Computed values

We ran r2SCAN+D3(BJ) on CdI2-type SnSe2 (uniaxial strain ∥ [11-20]: +4.5%, transverse dimensions constant) and found that its mean distance to the nearest neighbour is 2.698 Å, its shortest distance from Sn to its first shell of neighbours is 2.698 Å and its longest distance from Sn to its first shell of neighbours is 2.759 Å.

We ran HSEsol on Ag4Au3 (space group No. 71) and found that its density of states within about 0.2 eV of the Fermi level is 0.202 states/eV per atom.

We ran HSE12s on HgMn2SeTe2 (space group No. 8) (remark: not the ground state) and found that its calculated band gap is 1.16 eV.

We ran r2SCAN meta-GGA on Sn7C (space group Pmm2) (+1.5% uniaxial strain along [001]) and found that its longest distance from C to its first shell of neighbours is 2.424 Å and its mean transverse strain is -0.477 %.

When Be3Zn3S5Se (space group P3m1) (+2% biaxial strain in the (0001) plane) is calculated with r2SCAN meta-GGA, the strain normal to the (0001) plane is -0.939 %.

When Li4Cs4PoTe3 (space group No. 107) is calculated with DFT (PBEsol) (remark: without LO-TO splitting), the highest zone-center phonon is 306 cm⁻¹.

When Hg2Cd2SSeTe2 (space group No. 35) is calculated with Stillinger-Weber (force field), the transverse speed of sound in a polycrystal is 1.730 km/s and the elastic Debye temperature is 185.6 K.

We ran DFT (PBEsol) on Au5Y (space group No. 216) and found that its bulk modulus is 145 GPa.

When IrAgNiCo (space group No. 25) (-1% uniaxial deformation along [010]) is calculated with MS-PBEl, the volume is 13.6 Å³ per atom.

When CaKCsH4 (space group No. 107) is calculated with PET-OMAD-S+D3(BJ) (machine-learned potential), the formation energy is -0.41 eV per atom.

We ran r2SCAN+D3(BJ) on Fr2AsOCl3F2 (space group No. 8) (remark: doubtful: it includes the strain energy of another functional's geometry) and found that its energy of mixing from Fr2AsOF5 and Fr2AsOCl5 in the I4mm structure is 15.20 meV/atom.

When GaZnY2 (space group No. 123) is calculated with AM05, the density of states within about 0.2 eV of the Fermi level is 0.689 states/eV per atom and the mean Fermi velocity is 3.401 10⁵ m/s.

When Pd4Se (space group P-421c) (+3.6% uniaxial strain along [001]) is calculated with AM05, the density of states within about 0.2 eV of the Fermi level is 0.455 states/eV per atom, the energy relative to the unstrained cell is 4.750 meV/atom and the uniaxial stress, positive in tension is 2.570 GPa.

When AlBa3O (space group No. 221) is calculated with DFT-LDA, the density of states within about 0.2 eV of the Fermi level is 0.938 states/eV per atom, the shear modulus (Hill average) is 19.86 GPa, the Young's modulus (Hill average) is 51.18 GPa, the elastic constant C11 is 69.11 GPa, the elastic constant C12 is 25.84 GPa and the elastic constant C44 is 18.76 GPa.

When MgYNO (space group Pmc21) is calculated with HSE06 hybrid DFT (remark: doubtful), the hole mass (harmonic mean over directions) is 0.550 m_e.

When HgBaSbH (space group No. 129) is calculated with PBEsol+D3(BJ) (remark: doubtful: it includes the strain energy of another functional's geometry), the formation energy is -0.58 eV per atom.

We ran r2SCAN+SOC on Hf2Sn2SeS (space group P4mm) and found that its formation energy is -0.80 eV per atom.

We ran HSE06 hybrid DFT on InRuBa2O6 (space group No. 225) (remark: not the ground state) and found that its largest spin moment on one atom is 1.827 μB.

When ZnPtVLi (space group No. 216) (in the LiNbPtZn lattice) is calculated with GW (G0W0@r2SCAN), the calculated smallest direct gap is 0.835 eV.

When SbS2 (space group No. 12) (+1% (001) biaxial strain, out-of-plane dimension fixed) is calculated with rVV10, the calculated band gap is 0.77 eV.

When Ni2AuTa (space group No. 139) is calculated with r2SCAN meta-GGA, the density is 14.99 g/cm³, the mean distance to the nearest neighbour is 2.645 Å, the lattice constant a is 3.947 Å, the lattice constant c is 7.043 Å and the mean distance from the Au site to its 12 nearest neighbours is 2.694 Å.

When C (space group Fd-3m) (+1.2% uniaxial strain along [111]) is calculated with r2SCAN meta-GGA, the static dielectric constant is 5.8. In the lab, unstrained C (Fd-3m) shows a static permittivity of 5.7 (roughly).

When SrSnSe2 (space group R-3m) is calculated with r2SCAN meta-GGA, the formation energy is -1.34 eV per atom.

When Pd4NiAu (space group P4/mmm) is calculated with MACE-MPA-0 (machine-learned potential), the formation energy is -0.02 eV per atom.

When GaScCa (space group No. 129) is calculated with vdW-DF3-opt2, the density of states within about 0.2 eV of the Fermi level is 0.686 states/eV per atom.

We ran DFT (PBEsol) on BiCdRbBr3Cl3 (space group No. 1) and found that its static dielectric constant is 8.9.

We ran r2SCAN+SOC on MgAuCa2 (space group No. 123) and found that its density of states within about 0.2 eV of the Fermi level is 0.681 states/eV per atom and its mean Fermi velocity is 4.927 10⁵ m/s.

We ran HSE06+D3 on ZnCaAsI (space group No. 166) and found that its calculated smallest direct gap is 1.550 eV.

When monoclinic BiBaO3 (space group No. 12) ((001)-plane biaxial strain: -2%) is calculated with DFT (PBEsol) (remark: without LO-TO splitting), the highest zone-center phonon is 499 cm⁻¹. Experiment gives unstrained BiBaO3 (monoclinic distorted perovskite, C2/m) a highest zone-centre phonon of 570 cm⁻¹ (Raman scattering).

When Ni3W (space group No. 221) is calculated with HSE06 hybrid DFT, the magnetic moment is 0.53 μB per atom.

We ran MACE-MPA-0 (machine-learned potential) on Zn3AgKO4 (space group No. 8) ((010)-plane biaxial strain: +1.6%) and found that its volume is 14.6 Å³ per atom.

We ran OFR2 on AuTa3 (space group No. 123) and found that its density of states within about 0.2 eV of the Fermi level is 0.905 states/eV per atom and its mean Fermi velocity is 3.610 10⁵ m/s.